Calculated properties

* trigonal In2Al2SbAs3 (P3m1): r²SCAN density 4.794 g/cm³, mean NN distance 2.566 Å, cell parameter a 4.244 Å, lattice parameter c 14.00 Å, ⟨dNN⟩ (Sb site, 4-fold coordination) 2.646 Å
* SeO2 (Pmc21), -0.75% biaxial strain in the (100) plane: HSE06+D3 calculated minimum direct energy gap 5.533 eV, 50th-percentile optical transition energy 9.162 eV, strain energy per atom 0.516 meV/atom, mean biaxial stress (tension positive) -0.348 GPa
* monoclinic InSH (Pm), -2% uniaxial strain along [001]: HSE06+D3 average volume per atom 22.4 Å^3/atom
* monoclinic Pt4SiGe3 (Pm), +2% biaxial strain in the (100) plane: LDA near-Fermi-level density of states (DOS, window half-width ≈ 0.2 eV) 0.305 states/eV per atom
* niobium tin carbide MAX phase: r²SCAN near-Fermi-level density of states (DOS, window half-width ≈ 0.2 eV) 0.416 states/eV per atom
* rhombohedral Zn7Se6Te (R3m): Stillinger-Weber (force field) average volume per atom 23.7 Å^3/atom
* orthorhombic CsLaCdS3 (Cmcm): PET-MAD-S 1.6+D3(BJ) (machine-learned potential) lowest Γ-point phonon frequency excluding acoustic modes (imaginary reported as negative) 37.40 cm⁻¹
* rhombohedral ZrSnSi4CGe5 (R3): MACE-MPA-0 (machine-learned potential) (remark: doubtful: it relaxed to a cell whose proportions differ from the given one's by over 8%) single-crystal elastic constant C11 -0.17 GPa, single-crystal elastic constant C12 78.97 GPa, single-crystal elastic constant C13 41.29 GPa, single-crystal elastic constant C33 91.69 GPa, single-crystal elastic constant C44 -20.73 GPa
* orthorhombic hafnium germanate (Cmmm), -3.6% biaxial strain in the (100) plane, other dimensions held: WC calculated band gap 1.62 eV
* β-Al2TiO5 (Cmcm): LDA calculated minimum direct energy gap 3.202 eV
* rhombohedral C4F6 (R-3m), +3% biaxial strain in the (0001) plane: rVV10 (remark: doubtful: two programs disagree under rVV10) average volume per atom 14.1 Å^3/atom
* monoclinic C7H6N2 (P21), at 0.5 GPa: sX-LDA calculated minimum direct energy gap 4.070 eV
* hexagonal TiVInC (P63mc): r²SCAN cell parameter a 3.073 Å, lattice parameter c 13.80 Å, density 6.639 g/cm³, mean NN distance 2.278 Å
* orthorhombic Sr4Pt3P (Pmm2): PBEsol Debye temperature (elastic) 203.0 K
* monoclinic caesium bismuth telluride (C2/m), +1% biaxial strain in the (100) plane: HSE06 average volume per atom 38.4 Å^3/atom [observed: unstrained CsBi4Te6 (C2/m): volume 36.49 Å³/atom (293 K, diffraction)]
* PtPd2Zn6 (C2/m), -2.25% biaxial strain in the (001) plane, other dimensions held: HISS calculated band gap 0.00 eV
* tetragonal LaMnAl6 (P4/mmm), spins ferromagnetic: WC net magnetic moment μ 0.33 μ_B/atom
* tetragonal Co3Pt5 (P4/mmm): PBEsol E_f -0.09 eV per atom
* tetragonal IrPtCu3Al5 (P4mm): MACE-MPA-0 (machine-learned potential) single-crystal elastic constant C44 79.20 GPa, Poisson's ratio (Voigt–Reuss–Hill average) 0.400
* cubic PtCo2 (Fd-3m), spins tetrahedral: LDA near-Fermi-level density of states (DOS, window half-width ≈ 0.2 eV) 2.352 states/eV per atom, largest on-site spin moment 1.162 μB, E − E(parallel-spin start) 230.2 meV per Co atom
* monoclinic Co2Ru4Ni6Cu3 (C2/m): PBEsol+DMFT largest long-lived d-shell local moment in the paramagnetic state 0.464 μB, largest instantaneous d-shell magnetic moment 1.553 μB, quasiparticle mass enhancement 1.671
* cubic lead zirconium oxide: HSE06 (remark: doubtful: it includes the strain energy of another functional's geometry) E_f -2.54 eV per atom
* Mg2ScWO6 (R3): vdW-DF-cx near-Fermi-level density of states (DOS, window half-width ≈ 0.2 eV) 0.678 states/eV per atom
* orthorhombic ZrPd7Pt (Imm2): PET-OMat-S (machine-learned potential) average volume per atom 15.8 Å^3/atom
* orthorhombic LaNi2Ge (Cmcm), -0.8% biaxial strain in the (001) plane: r²SCAN near-Fermi-level density of states (DOS, window half-width ≈ 0.2 eV) 0.728 states/eV per atom, strain energy per atom 0.989 meV/atom, mean biaxial stress (tension positive) -1.157 GPa
* orthorhombic Hg7O3Cl2 (Pbcm), +1% biaxial strain in the (001) plane: r²SCAN calculated band gap 1.23 eV
* rhombohedral RbK2Cu3Bi2 (R-3m): r²SCAN bulk modulus B 20 GPa
* trigonal Hf9Ta2NbO3 (P-3m1), -0.75% uniaxial strain along [0001]: PET-OMat-S (machine-learned potential) average volume per atom 17.5 Å^3/atom
* monoclinic La4LuZr3Bi2Sb2 (C2): PET-OMat-S (machine-learned potential) (remark: without LO-TO splitting) highest optical phonon frequency at Γ 177 cm⁻¹
* AgSbSe2 (R-3m): PBEsol calculated band gap 0.00 eV [observed: AgSbSe2 (Fm-3m): band gap 0.58 eV (298 K)]
* monoclinic BClBrI (P21/m): evGW0@r²SCAN calculated minimum direct energy gap 6.900 eV
* monoclinic Ba2BiTaO6 (C2/m), -3% biaxial strain in the (010) plane: HSE06 cell parameter a 10.13 Å, unit cell dimension b 6.194 Å, lattice parameter c 5.911 Å, density 8.344 g/cm³, mean NN distance 2.128 Å, minimum first-shell coordination distance d_min of Ba 2.591 Å